Computed values

MnFe$_{2}$Ni$_{3}$ (Pmmm), -2.4% biaxial strain in the (100) plane; DFT (PBEsol); V/N 10.4 Å3/atom
ordered HgSe$_{0.4}$Te$_{0.6}$ (R3m), +1% biaxial strain in the (001) plane; Stillinger-Weber (force field); V/N 31.7 Å3/atom
rock-salt PbTe; rSCAN; V/N 34.8 Å3/atom; vs lab value: volume = 33.73 Å³/atom (diffraction)
ordered Hg$_{0.5}$Mg$_{0.5}$Se (P3m1); DFT (PBEsol); V/N 27.6 Å3/atom
Ba$_{2}$TiSnO$_{6}$ (Amm2), +2% uniaxial strain along [001]; rigid-ion Morse (force field) (remark: doubtful); V/N 13.6 Å3/atom
galena (PbS) (Fm-3m), started as R3m; DFT (PBE); V/N 26.9 Å3/atom; vs lab value: volume = 25.98 Å³/atom (200 K, diffraction)
ZnAl2SnO6 (P-3m1), +2% biaxial strain in the (0001) plane; SevenNet-l3i5+D3(BJ) (machine-learned potential); V/N 11.2 Å3/atom
Cu$_{2}$BiS$_{3}$ (P2$_{1}$/c); DFT (PBEsol); V/N 20.9 Å3/atom
HfGeO4 (P-4m2); SevenNet-l3i5+D3(BJ) (machine-learned potential); V/N 10.6 Å3/atom; vs lab value: HfGeO4 (I41/a): volume = 10.34 Å³/atom (diffraction)
NbW$_{3}$S$_{8}$ (Pmm2); PBE+D3(BJ); V/N 17.6 Å3/atom
ordered Ge$_{0.5}$Si$_{0.5}$O$_{2}$ (P2$_{1}$/c); PET-OMAD-S (machine-learned potential); V/N 8.6 Å3/atom
LiAgClBr (P4/mmm), -1.2% biaxial strain in the (100) plane; MACE-MPA-0 (machine-learned potential); V/N 22.0 Å3/atom
AuCuIn$_{2}$Sn$_{4}$ (P-3m1); DFT (PBEsol); V/N 24.4 Å3/atom
ordered InP$_{0.25}$As$_{0.75}$ (R3m), +3% biaxial strain in the (0001) plane; PET-OMat-S (machine-learned potential); V/N 30.1 Å3/atom
In$_{3}$Ga$_{2}$AlAs$_{6}$ (C2); PET-OMat-S (machine-learned potential); V/N 26.6 Å3/atom
ordered Mg$_{0.5}$Zn$_{0.5}$Se (R3m); DFT (PBEsol); V/N 24.2 Å3/atom